First-principles data

| Crystal | Space group | System | Theory | Volume per atom [Å3/atom] | measured |
|---|---|---|---|---|---|
| ordered HgSe0.5Te0.5 | C2/m | - | DFT (PBEsol) | 25.3 | - |
| Ce2TiO6 | P-3m1 | - | BLYP+U | 13.0 | - |
| Cu2CdSnO4 | P-3m1 | uniaxial strain ε = -3% along [1-100] | DFT (PBEsol) | 14.3 | - |
| ScPdC2 | P4/nmm | - | PET-OMat-S (machine-learned potential) | 12.2 | - |
| diopside (CaMgSi2O6) | - | (001)-plane biaxial strain: +1% | DFT (r2SCAN) | 11.2 | unstrained CaMgSi2O6 (C2/c): volume = 10.98 Å³/atom (diffraction) |
| AlBN2 | R3m | (0001)-plane biaxial strain: +2% | DFT (LDA) | 8.2 | - |
| Ba2TiTaO6 | P4/mmm | -2.25% biaxial strain in the (001) plane | DFT (PBE) | 13.2 | - |
| Au2AgSn | P-6m2 | (0001)-plane biaxial strain: +1.6% | SevenNet-l3i5 (machine-learned potential) | 23.0 | - |